Simulation summary

At the DFT-PBEsol level, Hf8NiGe3 (P422) shows a mean atomic volume of 18.4 Å3/atom.
At the rev-vdW-DF2 level, W3S2Se2Te2 (P3m1) (at 0.5 GPa) shows a mean atomic volume of 21.5 Å3/atom.
According to DFT-PBEsol, Mg2TiPN4 (Fmm2) has a mean atomic volume of 11.3 Å3/atom.
According to DFT-PBEsol, Li2InBS4 (Fmm2) has a mean atomic volume of 18.2 Å3/atom.
According to DFT-PBEsol, TlYbSe2 (P63/mmc) has a mean atomic volume of 26.9 Å3/atom.
At the PET-MAD-S 1.6 (machine-learned potential) level, sigma-phase Ta2Al (+1% uniaxial strain along [100]) shows a mean atomic volume of 17.0 Å3/atom.
According to PET-OMat-S (machine-learned potential), NaLiCrO4 (I-4) has a mean atomic volume of 15.4 Å3/atom.
At the DFT-PBEsol level, Co3Ru4Cu5 (P3m1) shows a mean atomic volume of 12.0 Å3/atom.
According to DFT (r2SCAN), ordered Cs0.25Rb0.75Na0.5Li0.5Te (Fmm2) has a mean atomic volume of 36.1 Å3/atom.
According to DFT (r2SCAN), Nb4Ru2CoCu (Amm2) has a mean atomic volume of 15.2 Å3/atom.
At the hybrid DFT (HSE06) level, Ta2IrAl5 (C2/m) (+3.6% uniaxial strain along [010]) shows a mean atomic volume of 16.1 Å3/atom.
At the DFT-PBEsol level, MgZnSe2 (Pmm2) (remark: doubtful: it relaxed to a cell whose proportions differ from the given one's by over 8%) shows a mean atomic volume of 24.2 Å3/atom.
According to DFT-PBEsol, ordered Mg0.25Cd0.75Se0.75Te0.25 (Pmm2) (+0.5% biaxial strain in the (001) plane) has a mean atomic volume of 23.3 Å3/atom.
At the SOGGA level, Ti2Nb3Ru5 (P4/mmm) (at 5 GPa) shows a mean atomic volume of 14.5 Å3/atom.
According to DFT-PBEsol, YNi4SnAl2 (R-3m) has a mean atomic volume of 15.2 Å3/atom.
According to EAM (force field), Ti5Mo3 (P4/mmm) (-0.75% uniaxial strain along [001]) has a mean atomic volume of 16.7 Å3/atom.
According to DFT (r2SCAN), Hf2MoWO10 (Pm) has a mean atomic volume of 12.8 Å3/atom.
In the lab, Ag2Se (P212121) shows a volume of 19.80 Å³/atom (diffraction). At the DFT-PBEsol level, Ag2Se (Pn-3m) shows a mean atomic volume of 29.1 Å3/atom.
At the MACE-MPA-0 (machine-learned potential) level, Ta2Ir5RuC4 (I4/mmm) shows a mean atomic volume of 11.9 Å3/atom.
At the DFT-PBEsol level, Pd2In3 (P-3m1) (-2.4% biaxial strain in the (0001) plane) shows a mean atomic volume of 19.0 Å3/atom.
Measurements on unstrained UO2Br (Cmcm) find a volume of 20.63 Å³/atom (diffraction). According to r2SCAN+D3(BJ), UO2Br (Cmcm) (+1.6% uniaxial strain along [100]) has a mean atomic volume of 21.1 Å3/atom.
According to DFT (r2SCAN), HoSH (P-6m2) has a mean atomic volume of 14.9 Å3/atom.
Experiment gives VMo2S4 (C2/m) a volume of 16.03 Å³/atom (diffraction). According to DFT-PBEsol, VMo2S4 (C2/m) has a mean atomic volume of 15.3 Å3/atom.
As measured, CuGaO2 (R-3m) has a volume of 11.32 Å³/atom (diffraction). At the DFT-PBEsol level, alpha-copper gallium oxide shows a mean atomic volume of 10.9 Å3/atom.